Compound & Symmetry & System & experimental value & Method & Energy of formation [eV/atom] \\
\hline
ErRhSn & P6̄2m, #189 & - & - & r2SCAN & -1.0 \\
F₂Mn₃O₂ & C2, #5 & - & - & r2SCAN+U & -2.3 \\
InSr₃ & Fm3̄m, #225 & - & - & r2SCAN & -0.2 \\
CdCl2-type cobaltous chloride & - & - & formation enthalpy -325.5 kJ/mol (hexagonal, 298 K) & r2SCAN+U+rVV10 & -1.1 \\
Ta2O3Cl4 & C2/m & - & - & r2SCAN+rVV10 & -2.3 \\
CaEr6Pt2Po2 & Imm2 & - & - & r2SCAN & -1.0 \\
Cl₉K₃P₂ & P321, #150 & - & - & PBE & -1.2 \\
LaMn2SiC & Cmcm & - & - & r2SCAN & -0.4 \\
H₃Ti₄ & I4₁/amd, #141 & - & - & r2SCAN & -0.3 \\
zinc succinate & C2, #5 & - & - & PBE & -0.8 \\
CsFrSe₂ & Imm2, #44 & - & - & r2SCAN & -1.1 \\
half-Heusler BiHfRh & - & - & - & r2SCAN+D4 & -0.7 \\
ordered Hg₀.₅Cd₀.₅Te & Cmmm, #65 & - & - & r2SCAN+rVV10 & -0.3 \\
CoF₆Mn₂ & C2/m, #12 & - & - & PBE+U & -2.8 \\
F₂FeLiO₄S & P1̄, #2 & - & - & r2SCAN+U & -2.1 \\
AlCl₆InSn & Pc, #7 & - & - & r2SCAN & -1.4 \\
Ca₂Co₃Zn₁₄ & R3̄m, #166 & - & - & r2SCAN & -0.2 \\
FeRuSi₂ & Fm3̄m, #225 & - & - & r2SCAN & -0.4 \\
CuNb₃S₆ & Cmc2₁, #36 & spin-unpolarized & - & r2SCAN+rVV10 & -1.2 \\
sodium aluminum hydroxycarbonate & Imma, #74 & - & formation enthalpy -1963 kJ/mol (powder, 298 K, HCl solution calorimetry) & r2SCAN & -2.0 \\
Be₄Ir₃LaPt & I4mm, #107 & - & - & r2SCAN & -0.7 \\
Cs₂MnS₂ & Ibam, #72 & - & - & r2SCAN & -1.3 \\
Cd(OH)₂·4H₂O & C2, #5 & - & - & r2SCAN+rVV10 & -1.1 \\
Ag3CuF6 & P21/c & - & - & r2SCAN & -1.4 \\
CrFeO₆Y₂ & P2₁/c, #14 & - & - & r2SCAN+U & -3.0 \\
Dy2CdS4 & Fd-3m & - & - & r2SCAN & -2.0 \\
F₇LuTe & P42₁2, #90 & - & - & r2SCAN+D4 & -3.2 \\
InKO₅Zn₃ & P2₁/m, #11 & - & - & r2SCAN & -1.6 \\
F₇MnPd₂ & P2₁, #4 & - & - & r2SCAN+U & -1.9 \\
Cs2BeS2 & Ibam & - & - & r2SCAN & -1.3 \\
Ac₂Na₂O₁₀V₃ & I4/mmm, #139 & - & - & r2SCAN+U & -2.8 \\
AcAsO₆Ra₂ & Fm3̄m, #225 & - & - & r2SCANh & -2.7 \\